Computed values

With PW91, we obtain for Au2In2SSe3 [C2] a theoretical E_g of 0.8 eV.

Calculations on Sc2TaVAl2As2 [Pm] (at 6 GPa) with DFT (LDA) yield a theoretical E_g of 0.0 eV.

Calculations on layered perovskite Li2SrTa2O7 [I4/mmm] with DFT (PBEsol) yield a theoretical E_g of 2.1 eV. When Li2SrTa2O7 (I4/mmm) is measured, the band gap is 3.9 eV (powder, diffuse reflectance).

With DFT (LDA), we obtain for A-type gadolinium(III) oxide (+2.4% uniaxial strain along [0001], other dimensions held) a theoretical E_g of 2.6 eV. Measurements on unstrained Gd2O3 (Ia-3) find a band gap of 5.4 eV (at an unstated temperature).

With GW (G₀W₀@PBE), we obtain for zinc-blende aluminum monophosphide a theoretical E_g of 2.4 eV. When AlP (F-43m) is measured, the band gap is 2.5 eV (0 K).

With GFN1-xTB (tight binding), we obtain for ordered Si0.5Ge0.5 [P3m1] (+0.75% biaxial strain in the (0001) plane) a theoretical E_g of 0.4 eV. Measurements on Si0.5Ge0.5 (alloy, amorphous) find an optical gap of 1.43 eV (film, hydrogenated a-Si,Ge:H, about 50 at.% Ge, magnetron sputtered, Tauc plot).

Calculations on boron nitride (BN) [P-6m2] (-0.8% biaxial strain in the (0001) plane) with rev-vdW-DF2 yield a theoretical E_g of 4.3 eV. As measured, unstrained BN (P-6m2) has an optical gap of 6.04 eV (deep-UV cryogenic micro-photoluminescence of the exciton).

With vdW-DF-cx, we obtain for Li2BiSbS4 [Pmma] (at 1.5 GPa) a theoretical E_g of 0.0 eV.

With DFT (r2SCAN), we obtain for Cu2CdZnO4 [Pm] a theoretical E_g of 0.0 eV.

Calculations on ordered Cd0.75Mg0.25 [R-3m] with DFT (PBEsol) yield a theoretical E_g of 0.0 eV. In the lab, Cd0.75Mg0.25 (DO_19, P63/mmc) shows a band gap of 0 eV (a metal, no gap).

Calculations on nickel mercury fluoride (NiHgF3) [Pm-3m] with AM05+U yield a theoretical E_g of 0.0 eV.

Calculations on PbSn2SSe2 [P-3m1] (-3.6% biaxial strain in the (11-20) plane) with optB86b-vdW yield a theoretical E_g of 0.0 eV.

With DFT (r2SCAN), we obtain for ordered Mg0.5Cd0.5Te [P3m1] (+1.5% shear strain between [1-100] and [0001]) a theoretical E_g of 1.7 eV.

With hybrid DFT (HSE06), we obtain for rutile NbO2 [P42/mnm] (at 6 GPa) a theoretical E_g of 0.0 eV. When NbO2 (I41/a) at ambient pressure is measured, the band gap is 0.88 eV.

With HSE06@PBE, we obtain for demicheleite-(Br) (bismuth thiobromide) (+3% biaxial strain in the (100) plane) a theoretical E_g of 2.5 eV. Experiment gives unstrained BiSBr (SbSI type, Pnma) a band gap of 1.88 eV.

Calculations on chalcopyrite MgSiN2 [I-42d] (+0.8% uniaxial strain along [001]) with DFT (PBEsol) yield a theoretical E_g of 3.3 eV. Experimentally, unstrained MgSiN2 (Pna21) has a band gap of 5.6 eV (X-ray emission and absorption).

Calculations on MgCdSSe [P3m1] (-1.2% biaxial strain in the (10-10) plane) with HSE06@PBE yield a theoretical E_g of 2.2 eV.

With vdW-DF-cx, we obtain for Na2H3CO4F [P2_1/m] a theoretical E_g of 5.4 eV.

Calculations on indium gallium phosphide (In2GaP3) [Imm2] (on the lattice of In2GaAs3) with DFT (r2SCAN) yield a theoretical E_g of 0.8 eV.

With DFT (PBE), we obtain for Ga4Al4P7Sb [Pm] a theoretical E_g of 0.6 eV.

With optB88-vdW, we obtain for SnGeSi2O8 [Cmmm] (+0.8% biaxial strain in the (001) plane) a theoretical E_g of 1.9 eV.

Calculations on wurtzite aluminium antimonide [P6_3mc] (+1.5% shear strain between [11-20] and [0001]) with GW (G₀W₀@PBE) yield a theoretical E_g of 1.4 eV. When unstrained AlSb (zincblende, F-43m) is measured, the band gap is 1.58 eV (300 K).

Calculations on caesium hydrogen sulfate (CsHSO4) [P2_1/c] (-1.5% biaxial strain in the (100) plane) with PBE+D3(BJ) yield a theoretical E_g of 5.8 eV.

With HSE03, we obtain for copper bismuth fluoride (CuBiF4) [R-3m] (at 7.5 GPa) a theoretical E_g of 2.3 eV.

With PBEsol+D3(BJ), we obtain for Mg2ZnHgSTe3 [Pmm2] a theoretical E_g of 0.6 eV.

With HSE06@PBE, we obtain for ordered Ga0.75Al0.25P [Cm] (+3% biaxial strain in the (001) plane) a theoretical E_g of 1.8 eV.

With DFT (LDA), we obtain for As3SbSe3Te3 [Pm] a theoretical E_g of 0.0 eV.

With DFT (PBE), we obtain for rock-salt NaBr [Fm-3m] a theoretical E_g of 4.1 eV. In the lab, it shows a band gap of 7.7 eV (single crystal).

Calculations on C54 TiGe2 [Fddd] (+1.5% uniaxial strain along [010], other dimensions held) with DFT (PBEsol) yield a theoretical E_g of 0.0 eV. When unstrained TiGe2 (Fddd) is measured, the band gap is 0 eV (metallic, no gap).

With PW91, we obtain for Mg3PAs [Pmm2] a theoretical E_g of 1.2 eV.

With DFT (PBEsol), we obtain for ZrVSe4 [Pc] a theoretical E_g of 0.0 eV.

Calculations on InAlO3 [Cm] with PBE0@PBE yield a theoretical E_g of 3.9 eV.